DFT results

When Pb4SSe3 (P4/mmm) (-4.5% uniaxial strain along [001], other dimensions held) is calculated with HSE06, the theoretical lowest direct band-gap energy E_dir is 0.292 eV. We ran LDA on MgHgZnTe3 (Imm2, #44) (-1% uniaxial strain parallel to [010]) and found that its electron effective mass m* is 0.06 m_0. When NbReMo2Se8 (Imm2, #44) is calculated with PBE+D3(BJ), the volume is 19.9 A^3/atom. When RbNiFeAs2 (I-4m2, #119) is calculated with PET-OMat-S (machine-learned potential), the heat of formation is -0.35 eV/atom. When Ti4Nb2C3N3 (Pm, #6) is calculated with PBE, the density of states within about 0.4 eV of the Fermi energy is 0.336 states/eV per atom. We ran LAK on NbCo2 (Fd-3m, #227) (remark: doubtful: it includes the strain energy of another functional's geometry) and found that its heat of formation is 0.30 eV/atom. Measurements on it find a formation enthalpy of -13.7 kcal/mol (298 K). We ran HSE06@PBE on Ba2HfZrO6 (P4/mmm, #123) and found that its theoretical band gap E_g is 5.17 eV. We ran r2SCAN+rVV10 on open-framework Si (Si24) (Cmcm) and found that its volume is 21.6 A^3/atom. Experimentally, Si (Fd-3m) has a volume of 20.02 Å³/atom (diffraction). We ran PBE on InSc3AlN5 (R3m, #160) and found that its directionally averaged hole effective mass (harmonic mean) is 0.607 m_0. We ran PBEsol on dolomite-type BaB2TiO6 (+1% uniaxial strain parallel to [0001]) (remark: without LO-TO splitting) and found that its maximum zone-center phonon frequency (no LO-TO splitting) is 1216 cm^-1. When an atomically thin sheet of tin(IV) selenide (SnSe2) (isotropic in-plane strain of +0.5%) is calculated with PBE, the theoretical lowest direct band-gap energy E_dir is 1.099 eV. When Ti3MoSi8 (C222) is calculated with PBEsol, the heat of formation is -0.64 eV/atom. When RbPbI2Br (P4/mmm, #123) (3 GPa) is calculated with rVV10, the electron effective mass m* is 0.13 m_0. We ran PBEsol on titanium orthosilicate (TiSiO4) (C2, #5) and found that its cell length a is 5.593 Å, its unit cell dimension b is 9.686 Å, its c-axis length is 9.082 Å, its ρ is 1.889 g/cc, its mean NN distance is 1.665 Å and its lattice angle β of the conventional cell is 90.00 °. We ran PET-OMat-S (machine-learned potential) on fcc titanium and found that its modulus of rigidity (Hill average) is 34.40 GPa, its Young's modulus (Voigt–Reuss–Hill average) is 91.08 GPa, its ΔE vs. HCP is 46.26 meV/atom, its ν_VRH is 0.324, its polycrystalline longitudinal sound velocity is 5.349 km s⁻¹ and its isotropic aggregate V_S is 2.731 km s⁻¹. Experimentally, Ti (P63/mmc) has a shear modulus of 43.8 GPa (293 K, isotropic aggregate), a Young's modulus of 120 GPa (polycrystal, 99.4 wt.% purity), a Poisson's ratio of 0.34 (>99% purity), a longitudinal speed of sound of 6260 m/s (293 K) and a transverse speed of sound of 3182 m/s (293 K). When Fe2CoPtNi4 (Pmm2, #25) (+4.5% uniaxial strain parallel to [010]) is calculated with PBEsol, the first-shell Pt bond distance (max.) is 2.602 Å and the mean transverse normal strain is -1.409 %. When AlBAsSb (R3m, #160) (+1.5% biaxial strain parallel to (0001)) is calculated with LDA, the density of states within about 0.2 eV of the Fermi energy is 0.142 states/eV per atom. We ran PBE+U on KLi2CrO3 (Pnma, #62) and found that its cell length a is 6.581 Å, its unit cell dimension b is 6.191 Å and its c-axis length is 8.731 Å. When ZrTiCr4 (P-3m1, #164) is calculated with PBE, the magnetization M is 0.00 μ_B/atom. We ran PBEsol on Au8O3S (P-42m, #111) (-0.8% biaxial strain parallel to (001)) and found that its lattice strain perpendicular to the (001) planes is 1.476 %. When GaAlP2 (R3m, #160) is calculated with PBE, the bulk modulus is 80 GPa. We ran PET-OMat-S (machine-learned potential) on ScYAl2O6 (P-3m1, #164) (-3% (0001) biaxial strain, out-of-plane dimension fixed) and found that its strain energy is 27.16 meV/atom and its average in-plane stress (σ_xx + σ_yy)/2 (tensile > 0) is -13.72 GPa. We ran PBEsol on GeSiO4 (I-4, #82) and found that its bulk modulus is 26 GPa. We ran PET-MAD-S 1.6 (machine-learned potential) on MgPbSe2 (R3m, #160) and found that its heat of formation is -0.93 eV/atom.